Simulation summary

When lithium fluoride in F-43m, #216 (at 6 GPa) is calculated with LDA (remark: doubtful: it includes the strain energy of another functional's geometry), the enthalpy difference with respect to the B1 phase is 122.2 meV per atom.

When AgMgGa2Ge2 in P3m1, #156 is calculated with GGA-PBEsol, the formation energy is 0.05 eV/atom.

We ran LDA on a 2D sheet of ordered Sn0.5Ge0.5Se0.5Te0.5 (-1.6% uniaxial strain in its plane, at right angles to a shortest lattice vector) and found that its strain-induced change in total energy is 0.760 meV per atom and its uniaxial membrane stress (negative in compression) is -0.302 N/m.

We ran GGA-PBEsol on Sr2HfSnO6 in Fm-3m, #225 (on the lattice of Sr2HfGeO6) and found that its total (electronic + ionic) dielectric constant is 40.0.

We ran PET-OMAD-S (machine-learned potential) on Nb4AlC3 in P63/mmc and found that its volume per atom is 12.7 Å³/atom.

When a 2D sheet of ordered WSe1.5Te0.5 (+0.75% uniaxial strain in its plane, at right angles to a shortest lattice vector) is calculated with GGA-PBEsol (remark: doubtful), the E_vac − E_CBM is 3.88 eV.

When Pb2HfSnO6 in Pmm2, #25 (+3.6% biaxial strain in the (001) plane) is calculated with GGA-PBEsol, the cell parameter a is 4.244 angstrom, the unit cell dimension b is 8.440 angstrom, the length of lattice vector c is 4.064 angstrom, the mass density is 9.211 g/cm3, the ⟨dNN⟩ is 2.155 angstrom and the shortest bond length from O to its first coordination sphere is 1.982 angstrom.

Experimentally, unstrained Nb5N6 (P63/mcm) has a volume of 11.02 Å³/atom (diffraction). We ran PET-MAD-S 1.6 (machine-learned potential) on Nb5N6 in P6_3/mcm, #193 (-1% biaxial strain in the (10-10) plane) and found that its volume per atom is 11.0 Å³/atom.

We ran LDA on RuCu3 in P4/mmm, #123 and found that its DOS near EF (about ±0.2 eV) is 0.770 states/eV per atom and its average electron speed at the Fermi level is 4.386 10⁵ m/s.

We ran GGA-PBEsol on HfGeO4 in I41/a (at 10 GPa) and found that its calculated electronic band gap is 4.44 eV.

We ran r²SCAN on FePtNi2 in F-43m, #216 (remark: doubtful: a missing or small moment may come from starting with too little spin, or none) and found that its DOS near EF (about ±0.2 eV) is 2.225 states/eV per atom and its average electron speed at the Fermi level is 1.691 10⁵ m/s.

We ran WC on BePdF6 in R-3, #148 and found that its mh* (harmonic average over directions) is 3.069 mₑ.

We ran r²SCAN on CaPbF4 in R-3m, #166 and found that its volume per atom is 15.1 Å³/atom.

When ordered Cd0.5Zn0.5Se in P3m1, #156 (+4.5% shear strain between [1-100] and [0001]) is calculated with GGA-PBEsol (remark: doubtful: the differences between the cells may be largely numerical noise or rounding), the mh* (harmonic average over directions) is 0.199 mₑ.

When silicon(IV) oxide in Cc, #9 (+3% uniaxial strain along [010], other dimensions held) is calculated with GGA-PBE, the ⟨dNN⟩ is 1.622 angstrom, the shortest bond length from O to its first coordination sphere is 1.619 angstrom and the distance from O to its farthest first-shell neighbor is 1.630 angstrom.

We ran WC on LiRhZn2 in Fm-3m, #225 and found that its formation energy is -0.39 eV/atom.

We ran PET-OMat-S+D3(BJ) (machine-learned potential) on W3MoS4Se4 in P3m1 and found that its volume per atom is 18.7 Å³/atom.

In experiments on BaSi2 (orthorhombic, Pnma), the highest zone-centre phonon is 486 cm⁻¹ (film, Raman microscopy). When BaSi2 in P4132 (on the lattice of SrSi2) is calculated with r²SCAN (remark: without LO-TO splitting), the highest optical phonon frequency at Γ is 414 cm-1.

In the lab, unstrained HfO2 (phase not stated) shows a band gap of 5.8 eV (approximate). When hafnium(IV) oxide in P4_2/nmc, #137 (-1.6% biaxial strain in the (001) plane) is calculated with GGA-PBE, the calculated electronic band gap is 4.59 eV.

When disilver carbonate in P2_1/m, #11 (+4.5% biaxial strain in the (100) plane, other dimensions held) is calculated with PET-OMAD-S+D3(BJ) (machine-learned potential), the lowest zone-center optical phonon frequency (negative if imaginary) is 10.91 cm-1.

We ran Stillinger-Weber (force field) on 4H-zinc monosulfide (-0.8% biaxial strain in the (0001) plane) and found that its strain-induced change in total energy is 0.893 meV per atom and its avg. in-plane stress (+ = tension) is -0.951 GPa.

When AgInI4 in P-3m1, #164 is calculated with PBE+D3(BJ), the volume per atom is 33.3 Å³/atom.

We ran GGA-PBEsol on LuYAl2O6 in P4/mmm and found that its volume per atom is 9.8 Å³/atom.

When LaLuAl2O6 in I-42m is calculated with GGA-PBE, the lowest zone-center optical phonon frequency (negative if imaginary) is -152.7 cm-1.

We ran GGA-PBEsol on FeCo2Pd in P4mm, #99 (remark: doubtful: it includes the strain energy of another functional's geometry) and found that its formation energy is 0.04 eV/atom.

When ZnTe (F-43m) is measured, the band gap is 2.2 eV (approximate). We ran PW91 on rock-salt zinc telluride and found that its calculated electronic band gap is 0.00 eV.

We ran PET-OMat-S (machine-learned potential) on CaEuAl8 in Cmmm, #65 and found that its volume per atom is 21.2 Å³/atom.

When LiNbO3-type zinc tin trioxide in R3c, #161 is calculated with TPSS, the formation energy is -1.64 eV/atom.

When K2NiF4-type Sr2HfO4 is calculated with GGA-PBEsol, the mh* (harmonic average over directions) is 1.456 mₑ.

In experiments on Ca2SnO4 (Pbam), the volume is 13.02 Å³/atom (diffraction). When dicalcium stannate in Pbam, #55 is calculated with MACE-MPA-0 (machine-learned potential), the volume per atom is 13.5 Å³/atom.

We ran GGA-PBEsol on B2 TiRu and found that its DOS near EF (about ±0.2 eV) is 0.267 states/eV per atom, its average electron speed at the Fermi level is 6.652 10⁵ m/s, its polycrystalline shear modulus in the Voigt-Reuss-Hill approximation is 115.7 GPa, its VRH Young's modulus is 298.1 GPa, its elastic tensor component C11 is 447.8 GPa and its elastic tensor component C12 is 127.7 GPa.

We ran PBE+D3(BJ) on AlCu in Fd-3m, #227 (remark: doubtful: it includes the strain energy of another functional's geometry) and found that its ΔE vs. R-3m order is 43.76 meV per atom.